DFT results

- V$_3$Si (trivanadium silicide) (#225): DFT (PBEsol) density of states within about 0.2 eV of the Fermi level 1.228 states/eV per atom, mean Fermi velocity 2.081 10⁵ m/s
- MgSiO3 (R3c), +3% uniaxial strain along [0001]: GW (G0W0 from PBE) calculated smallest direct gap 7.290 eV; vs measured: unstrained MgSiO3 (enstatite, Pbca): band gap = 8.8 eV (300 K, normal-incidence specular reflectance)
- MgNi2Sn (Fm-3m): r2SCAN meta-GGA volume 14.3 Å³/atom; vs measured: volume = 14.17 Å³/atom (diffraction)
- ZnSiN$_2$ (zinc silicon nitride) (#187): PBE+D3 density of states within about 0.2 eV of the Fermi level 0.384 states/eV per atom, mean Fermi velocity 3.468 10⁵ m/s
- SrSe (Fm-3m), on the lattice of SrS: r2SCAN meta-GGA mean distance to the nearest neighbour 3.024 Å, mean distance from the Se site to its 6 nearest neighbours 3.024 Å
- cubic perovskite RbMnF3 (Pm-3m), +3% uniaxial strain along [110]: CHGNet 0.3.0 (machine-learned potential) energy relative to the unstrained cell 2.568 meV/atom, uniaxial stress, positive in tension 1.690 GPa
- MgCdGe$_2$O$_6$ (#31): DFT (PBE) (remark: doubtful: it includes the strain energy of another functional's geometry) energy of formation -1.57 eV/atom
- TiWN$_2$ (#156): DFT-LDA (remark: doubtful: it includes the strain energy of another functional's geometry) energy relative to the P-6m2 order with 8% unlike pairs -98.33 meV/atom
- ordered HgS$_{0.75}$Te$_{0.25}$ (#8), under 4 GPa: DFT (PBE) volume 26.2 Å³/atom
- Li3Fe3PdO8 (R-3m), +1.6% biaxial strain in the (0001) plane, other dimensions held: revTPSS largest spin moment on one atom 4.035 μB
- NaNF$_6$ (#225): DFT (PBEsol) density 2.172 g/cm³, mean distance to the nearest neighbour 1.651 Å, mean distance from the N site to its 6 nearest neighbours 1.557 Å
- NiSBr, ultrathin sheet, +6% uniaxial strain along the shortest lattice vector: PET-OMat-S (machine-learned potential) energy relative to the unstrained cell 21.25 meV/atom, uniaxial stress, positive in tension 4.107 N/m
- Ga$_3$AlN$_2$P$_2$ (#8): DFT (PBEsol) lattice constant a 11.82 Å, lattice constant b 3.505 Å, lattice constant c 6.071 Å, density 4.371 g/cm³, mean distance to the nearest neighbour 2.047 Å, β of the conventional cell 99.89 °
- CdZnC$_4$N$_4$S$_4$ (#82), uniaxially strained by +2.4% along [001], zero transverse strain: DFT (PBE) (remark: doubtful) mean electron mass 6.22 m_e
- RuNiAg$_2$ (#160): r2SCAN meta-GGA (remark: doubtful: it includes the strain energy of another functional's geometry) energy of formation 0.29 eV/atom
- Hf$_2$ZrMoN$_4$ (#156), under 10 GPa: DFT (PBE) calculated band gap 0.00 eV
- berlinite-type gallium phosphate, under 4 GPa: DFT-LDA lowest optical phonon at the zone centre (negative if imaginary) 54.36 cm⁻¹, mean electronic relative permittivity 2.921, long-wavelength refractive index (mean over directions) 1.709, birefringence (extraordinary less ordinary index) 0.022; vs measured: GaPO4 (P3121) at ambient pressure: electronic permittivity = 2.57 (optical); GaPO4 (quartz type, P3121) at ambient pressure: refractive index = 1.603 (at 589 nm)
- Mn$_2$CuAuIn$_8$ (#89), uniaxial strain ε = -2% along [110]: DFT (PBE) net moment 0.02 μB/atom
- AgCu$_2$Sn (#38): PET-MAD-S 1.6 (machine-learned potential) volume 15.8 Å³/atom
- KMgBiH6 (#156): WC calculated smallest direct gap 2.641 eV
- CrTiNbN$_3$ (#156): DFT (PBEsol) net moment 0.37 μB/atom
- In$_4$Ga$_2$As$_3$Sb$_3$ (#5): r2SCAN meta-GGA (remark: doubtful: the gap is so narrow that the bands may be crossed or inverted) calculated band gap 0.06 eV
- Ta$_4$WN$_5$ (#187): r2SCAN meta-GGA energy of formation -1.10 eV/atom
- La2CdS4 (I-42d): HSE03 calculated band gap 2.51 eV; vs measured: La2CdS4 (Th3P4 type, I-43d): band gap = 2.6 eV
- Li$_2$MnCrF$_7$ (#74): PBE+U volume 12.9 Å³/atom
- CaZnCl4, sheet: DFT (PBE) ionization energy 8.04 eV
- ordered Sn$_{0.375}$Ge$_{0.625}$ (#6), under biaxial strain of +0.5% in the (001) plane: r2SCAN meta-GGA lattice constant a 7.425 Å, lattice constant b 4.275 Å, lattice constant c 7.413 Å, density 5.388 g/cm³, mean distance to the nearest neighbour 2.567 Å, shortest distance from Sn to its first shell of neighbours 2.603 Å
- Cu6PtGa (P4/mmm): PET-OMat-S (machine-learned potential) energy of formation -0.12 eV/atom
- HoMn$_6$Zn$_2$Sn$_4$ (#191): DFT (PBE) volume 17.1 Å³/atom
- 2H-tungsten diselenide: optB88-vdW lowest optical phonon at the zone centre (negative if imaginary) 23.12 cm⁻¹
- LiNaClBr (R3m), +3% biaxial strain in the (0001) plane: DFT (PBE) lowest optical phonon at the zone centre (negative if imaginary) 61.33 cm⁻¹, mean electronic relative permittivity 2.849
- YPt$_2$SnP (#129): DFT (PBEsol) volume 19.2 Å³/atom